[GFN1-xTB (tight binding)] tetragonal VRu₈ in I4/mmm: incompressibility = 221 GPa
[r²SCAN] monoclinic RbIBr in Cm, on the lattice of CsIBr (remark: doubtful): electron effective mass = 0.91 m_0
[vdW-DF-cx] tetragonal As₂O₂Se in I4/mmm: density of states within about 0.2 eV of the Fermi energy = 0.070 states/eV per atom
[HSE06] RbAlBiH in P3m1: formation energy = -0.33 eV/atom
[r²SCAN] cubic Rb₂AgLaCl₆ in Fm3̄m, +1.5% biaxial strain in the (110) plane, other dimensions held: average nearest-neighbor distance ⟨d_NN⟩ = 2.928 Å, minimum distance from Ag to its nearest neighbors = 2.721 Å, longest Ag–X distance (X = first-shell neighbor) = 2.758 Å
[optB86b-vdW] tetragonal MnAl₂B₂ in P4/mbm: theoretical band gap = 0.00 eV
[PBEsol] BaCu2Se2 in Pnma, +3% biaxial strain in the (001) plane: volume = 21.6 Å³/atom [expt.: unstrained BaCu2Se2 (Pnma): volume = 21.78 Å³/atom (diffraction)]
[r²SCAN] orthorhombic AlSeCl in Pmmn (remark: doubtful: it includes the strain energy of another functional's geometry): formation energy = -1.27 eV/atom
[PET-MAD-S 1.6 (machine-learned potential)] rhombohedral Pb₂Hg₂SeTe₃ in R3̄m: volume = 30.4 Å³/atom
[PBEsol] trigonal GaB₂NSb₂ in P3m1 (remark: without LO-TO splitting): highest optical phonon frequency at Γ = 868 cm⁻¹
[HSE06] tetragonal Ga₂S₃ in I4₁md, -1% uniaxial strain along [001]: lattice parameter along the a axis = 6.800 Å, unit-cell edge length c = 10.60 Å, D_calc = 3.193 g cm⁻³, average nearest-neighbor distance ⟨d_NN⟩ = 2.247 Å, minimum distance from S to its nearest neighbors = 2.221 Å, longest S–X distance (X = first-shell neighbor) = 2.341 Å [expt.: unstrained Ga2S3 (monoclinic, Cc): density = 3.7 g/cm³ (298 K)]
[MEAM (force field)] monoclinic CoFe in C2/m: volume = 11.5 Å³/atom [expt.: CoFe (Pm-3m): volume = 11.66 Å³/atom (diffraction)]
[LDA] tetragonal Sr₂CdH₆ in I4/mmm: theoretical minimum direct energy gap = 1.648 eV
[r²SCAN] trigonal RbGeBiI₆ in P312: electron effective mass = 0.61 m_0
[HSE06] monoclinic Ag₂HgSnSe₃Te in Cm: volume = 29.7 Å³/atom
[PBEsol+DMFT] hexagonal CaMnPH in P6₃mc (remark: not the ground state): largest lasting magnetic moment of any d shell in the paramagnetic regime = 3.401 Bohr magnetons, largest instantaneous d-electron local moment = 3.575 Bohr magnetons
[HSE06+D3] urea (CH₄N₂O), at 3 GPa: lattice parameter along the a axis = 5.235 Å, unit-cell edge length c = 4.604 Å, D_calc = 1.581 g cm⁻³, average nearest-neighbor distance ⟨d_NN⟩ = 1.075 Å, minimum distance from O to its nearest neighbors = 1.269 Å, longest O–X distance (X = first-shell neighbor) = 1.269 Å [expt.: CH4N2O (P-421m) at ambient pressure: a = 5.645, c = 4.704 Å (293 K, diffraction)]
[HSE06] monoclinic Zr₄Ta₄SiGe₃ in Pm: formation energy = -0.78 eV/atom
[DSH] AlGa3S4Br4 in Cm: theoretical band gap = 4.64 eV
[PBEsol] tetragonal Lu₂SnTe in I4̄2d (remark: without LO-TO splitting): highest optical phonon frequency at Γ = 166 cm⁻¹
[N12] defect chalcopyrite MnGa₂Se₄: total magnetic moment per atom = 0.71 μ_B/atom
[HSE06] orthorhombic Hf₃ZnO in Cmcm: theoretical band gap = 0.00 eV
[LAK] Cs3FeSe4 in I4/mmm (remark: not the ground state; doubtful: it includes the strain energy of another functional's geometry): formation energy = -0.80 eV/atom
[PBEsol+D3(BJ)] monoclinic C₂H₈NO₂P in P2₁/c: theoretical minimum direct energy gap = 5.535 eV